## MgCd2Te3 in Imm2
GGA-PBE results
calculated electronic band gap: 1.30 eV

## AuCo4InS8 in F-43m, at 4 GPa
mBJ results
calculated electronic band gap: 1.17 eV

## MgZnSSe in P3m1
PBEsol0 results
calculated electronic band gap: 3.66 eV

## Mo2S3Te in P3m1
PBE+D3(BJ) results
calculated electronic band gap: 0.31 eV

## Sc2Y2AlN5 in R3m, at 20 GPa
GGA-PBEsol results
calculated electronic band gap: 0.00 eV

## magnesium monosulfide in P63mc
LDA results
calculated electronic band gap: 3.35 eV

## WSSe in P-3m1, -1% uniaxial strain along [11-20]
GW (G0W0 from PBE) results
remark: doubtful
calculated electronic band gap: 1.20 eV
measured: WSSe (P3m1): optical gap = 1.84 eV (film, 1 layer, photoluminescence band centre)

## lanthanum aluminium oxide in Cmcm
HSE06@PBE results
calculated electronic band gap: 6.12 eV
measured: LaAlO3 (R-3c): band gap = 5.6 eV (single crystal, optical measurement)

## LiSbO2 in P4mm, +0.8% uniaxial strain along [110]
GW (G0W0 from PBE) results
calculated electronic band gap: 2.39 eV

## TaW2N3 in P-6m2
r²SCAN results
calculated electronic band gap: 0.00 eV

## Ge4Si3 in R3m
GFN1-xTB (tight binding) results
calculated electronic band gap: 0.29 eV

## HfSnO4 in P-4m2
HSE results
calculated electronic band gap: 3.31 eV

## cadmium diiodide, nanosheet, +0.75% biaxial strain in its plane
GGA-PBEsol results
calculated electronic band gap: 2.48 eV

## Cd2CuGeO4 in Cm
GGA-PBE results
calculated electronic band gap: 0.00 eV

## Hg2Zn4Se3Te3 in P3m1, +4.5% shear strain between [11-20] and [0001]
PBE+D3(BJ) results
calculated electronic band gap: 0.00 eV

## Ta2Nb2Si3Ge in Pm, +0.75% biaxial strain in the (001) plane
GGA-PBEsol results
calculated electronic band gap: 0.00 eV

## MgZnO2 in R3m
PBE0@PBE results
calculated electronic band gap: 4.21 eV
measured: MgZnO2 (alloy, P63mc): band gap = 4.5 eV (film)

## WZ aluminium arsenide, -3% biaxial strain in the (10-10) plane
GW (G0W0 from PBE) results
calculated electronic band gap: 1.94 eV
measured: unstrained AlAs (F-43m): band gap = 2.16 eV (approximate)

## GaAl4BN6 in Cm, at 3 GPa
HSE06@PBE results
calculated electronic band gap: 4.86 eV

## SnGeO4 in Cmmm, +1% biaxial strain in the (001) plane, other dimensions held
GGA-PBEsol results
calculated electronic band gap: 0.73 eV

## Bi3AsS3 in R3m
HSE06@PBE results
calculated electronic band gap: 1.62 eV

## NbMoS3 in P21/m
GGA-PBE results
calculated electronic band gap: 0.00 eV

## RuCo3PtSi10 in Cm, at 12 GPa
r2SCAN+rVV10 results
calculated electronic band gap: 0.00 eV

## In2GaAl2Sb5 in Imm2
HSE06@PBE results
calculated electronic band gap: 1.00 eV

## SnGeS2Se2, nanosheet, -2% uniaxial strain along a shortest lattice vector
MS2 results
calculated electronic band gap: 0.50 eV

## WNb2ReS8 in Pmm2, -1% biaxial strain in the (001) plane
optB88-vdW results
calculated electronic band gap: 0.00 eV

## villiaumite (sodium fluoride), +2% uniaxial strain along [110]
PBE0@PBE results
calculated electronic band gap: 8.94 eV
measured: unstrained NaF (Fm-3m): band gap = 11.5 eV (approximate value)

## Sc2InN3 in Immm, -3.6% uniaxial strain along [100], other dimensions held
HSE results
calculated electronic band gap: 2.11 eV

## InGaTe2 in I4/mcm
HSE03 results
calculated electronic band gap: 0.00 eV

## IrWO5 in Amm2
GGA-PBE results
calculated electronic band gap: 0.00 eV

## monoclinic hafnium(IV) oxide in P21/c, +2.4% uniaxial strain along [010], other dimensions held
HSE06+D3(BJ) results
calculated electronic band gap: 5.63 eV
measured: unstrained HfO2 (monoclinic, P21/c): band gap = 5.7 eV

## Nb3CrSe6 in P6322
GGA-PBE results
calculated electronic band gap: 0.00 eV